First-principles data

We ran DFT-HSE06 on triclinic CuSnF6 [P-1] and found that its lowest zone-centre optic mode frequency (negative when imaginary) is 78.40 cm^-1.
When trigonal Zr5MoN6 [P-3m1] is calculated with DFT-PBEsol, the lowest zone-centre optic mode frequency (negative when imaginary) is 97.04 cm^-1.
When monoclinic KAgTl2O2 [Cm] is calculated with MACE-MPA-0 (machine-learned potential), the lowest zone-centre optic mode frequency (negative when imaginary) is 27.09 cm^-1.
When Ba2Pt2Zn [Immm] is calculated with PET-OMat-S (machine-learned potential), the lowest zone-centre optic mode frequency (negative when imaginary) is 64.62 cm^-1.
When trigonal Li2SrPbAs2 [P-3m1] is calculated with SevenNet-l3i5 (machine-learned potential), the lowest zone-centre optic mode frequency (negative when imaginary) is 46.16 cm^-1.
When tetragonal GaAlN2 [P4/nmm] (P = 8 GPa) is calculated with DFT-PBEsol, the lowest zone-centre optic mode frequency (negative when imaginary) is 163.3 cm^-1, the average lattice thermal conductivity at room temperature is 25.96 W/m·K, the 300 K lattice thermal conductivity (LTC) transverse to the c axis is 28.96 W/m·K, the κ_ph ∥ c at room temperature is 19.96 W/m·K and the κ_l,avg (300 K, no isotope scattering) is 26.14 W/m·K.
We ran PET-OMAD-S (machine-learned potential) on tetragonal Nb2VRh [P4/mmm] and found that its lowest zone-centre optic mode frequency (negative when imaginary) is 114.5 cm^-1.
We ran DFT-HSE06 on tetragonal AuLi [I4_1/amd] and found that its lowest zone-centre optic mode frequency (negative when imaginary) is 79.03 cm^-1.
We ran DFT-r2SCAN on rhombohedral In5Ga2Sb5As2 [R3m] (P = 3 GPa) and found that its lowest zone-centre optic mode frequency (negative when imaginary) is 21.09 cm^-1.
When 4H-SnS2 is calculated with r2SCAN+D3(BJ), the lowest zone-centre optic mode frequency (negative when imaginary) is 26.33 cm^-1, the average lattice thermal conductivity at room temperature is 11.05 W/m·K, the 300 K lattice thermal conductivity (LTC) transverse to the c axis is 15.64 W/m·K, the κ_ph ∥ c at room temperature is 1.875 W/m·K and the κ_l,avg (300 K, no isotope scattering) is 11.31 W/m·K. In the lab, SnS2 (P-3m1) shows a thermal conductivity of 3.45 W/(m K) (nanostructure, 16 nm, in the basal plane, 295 K, microfabricated thermoelectric measurement platform).
When Ba2CuNiGe6 [Amm2] is calculated with MACE-MPA-0 (machine-learned potential), the lowest zone-centre optic mode frequency (negative when imaginary) is 66.26 cm^-1.
We ran DFT-HSE06 on BaMgIn3 [I-4m2] (+1% biaxial strain in the (001) plane, other dimensions held) and found that its lowest zone-centre optic mode frequency (negative when imaginary) is 46.06 cm^-1.